| Compound | Symmetry | System | Functional | Remark | Result | experiment |
|---|---|---|---|---|---|---|
| stannite copper manganese tin sulfide | - | - | DFT-PBEsol | - | mean atomic volume 19.6 Å³ per atom | - |
| cubic Co$_{4}$LiScSe$_{8}$ | F$\bar{4}$3m | - | PET-OMat-S (machine-learned potential) | - | longitudinal sound speed in the polycrystalline material 3.773 km s⁻¹; aggregate shear-wave velocity V$_{S}$ 1.074 km s⁻¹; elastic Debye temperature θ$_{D}$ 134.8 K | - |
| MoTe$_{4}$W | - | ultrathin sheet | GLLB-SC | - | theoretical electronic band gap 1.67 eV | - |
| tetragonal Al$_{5}$Cu$_{2}$Ni$_{3}$ | P4/mmm | +3% uniaxial deformation along [110] | WC | - | theoretical electronic band gap 0.00 eV | - |
| CsSbP2O8 | P-3 | -0.8% uniaxial strain along [0001] | DFT-r2SCAN | doubtful | hole effective mass (harmonic mean over directions) 2.376 m_e | - |
| MoReS4 | - | sheet, -3% biaxial strain in its plane | r2SCAN+SOC | - | N(E) within ~0.2 eV of E$_{F}$ 0.467 states/eV per atom | - |
| tetragonal CdSeTe$_{3}$Zn$_{3}$ | P4/mmm | - | DFT-PBEsol | - | mean atomic volume 22.8 Å³ per atom | - |
| MoTe$_{4}$Ti | - | ultrathin sheet, uniaxial ε = +2% along the shortest lattice translation | DFT-PBEsol | - | N(E) within ~0.2 eV of E$_{F}$ 0.728 states/eV per atom; E$_{strain}$ 2.378 meV per atom; uniaxial stress (tension positive) 1.098 N/m | - |
| AuAlMo2O8 | P2 | - | HSE06@PBE | - | theoretical electronic band gap 1.58 eV | - |
| trigonal PbSSeZn | P3m1 | +1.5% uniaxial deformation along [1$\bar{1}$00] | r2SCAN+D3(BJ) | - | hole effective mass (harmonic mean over directions) 0.334 m_e | - |
| hexagonal FH$_{4}$N | - | - | DFT-PBEsol | - | conduction-band effective mass 0.63 m_e | - |
| monoclinic Au$_{2}$P$_{3}$ | C2/m | +1.6% uniaxial deformation along [010] | DFT (LDA) | - | theoretical electronic band gap 0.00 eV | - |
| trigonal As$_{5}$Ga$_{6}$Sb | P3m1 | +3% biaxial strain parallel to (11$\bar{2}$0) | DFT-PBEsol | - | out-of-plane strain ε$_{⊥}$ for the (11$\bar{2}$0) orientation -1.654 % | - |
| rock-salt indium mononitride | Fm$\bar{3}$m | +1.5% biaxial strain parallel to (001) | GFN1-xTB (tight binding) | - | lowest zone-center optical phonon frequency (negative if imaginary) 225.3 1/cm | - |
| monoclinic Cd$_{2}$O$_{7}$PV | P2$_{1}$ | - | PBE+U | - | unit-cell edge length a 4.844 Å; b 11.00 Å; unit-cell edge length c 5.762 Å; cell angle beta (conventional cell) 97.40 ° | - |
| CoSb3 | Im-3 | - | DFT-PBEsol | - | Poisson's ratio (Voigt–Reuss–Hill average) 0.231; longitudinal sound speed in the polycrystalline material 4.831 km s⁻¹; aggregate shear-wave velocity V$_{S}$ 2.857 km s⁻¹; elastic Debye temperature θ$_{D}$ 332.9 K | Poisson's ratio 0.23 (skutterudite, 298 K, 99% dense), longitudinal speed of sound 4.59 km/s (skutterudite, 298 K, 99.5% dense), transverse speed of sound 2.83 km/s (skutterudite, 298 K, 99% dense), Debye temperature 306 K (from elastic constants, from measured speeds of sound) |
| orthorhombic AgW$_{6}$ | Fmmm | +0.8% biaxial strain parallel to (100) | GFN1-xTB (tight binding) | - | mean atomic volume 17.5 Å³ per atom | - |
| rhombohedral LiAsF$_{6}$ (lithium hexafluoroarsenate(V)) | R$\bar{3}$ | -2% uniaxial deformation along [11$\bar{2}$0] | DFT-PBEsol | - | mean atomic volume 12.0 Å³ per atom | - |
| tetragonal TaAs (tantalum monoarsenide) | I4$_{1}$md | - | DFT-PBE | without LO-TO splitting | ω$_{max}$(Γ) 250 1/cm | highest zone-centre phonon 261 cm⁻¹ (at room temperature, by polarised Raman scattering, on a single crystal) |
| MnBi2Te4 | - | sheet, -0.8% biaxial strain in its plane | DFT-PBEsol | - | theoretical electronic band gap 0.44 eV | - |
| hexagonal SnTi$_{2}$ | P6$_{3}$/mmc | +1% biaxial strain parallel to (0001) | DFT-PBEsol | doubtful | N(E) within ~0.2 eV of E$_{F}$ 0.635 states/eV per atom | - |
| B2 nickel monoaluminide | Pm$\bar{3}$m | - | DFT-PBEsol | without LO-TO splitting | ω$_{max}$(Γ) 303 1/cm | - |
| orthorhombic TaW | Cmmm | -0.75% uniaxial deformation along [001] | DFT-PBE | - | longest Ta–X distance (X = first-shell neighbor) 2.827 Å; mean ε$_{trans}$ 0.290 % | - |
| cubic GaN (gallium mononitride) | Fm$\bar{3}$m | cell parameters taken from AlN | DFT-r2SCAN | - | G$_{VRH}$ 254.1 GPa; VRH-averaged elastic modulus E 638.9 GPa; elastic stiffness constant C$_{11}$ 735.1 GPa; elastic stiffness constant C$_{12}$ 290.3 GPa; elastic stiffness constant C$_{44}$ 277.8 GPa | unstrained GaN (P63mc): shear modulus 118 GPa, Young's modulus 308 GPa (single crystal) |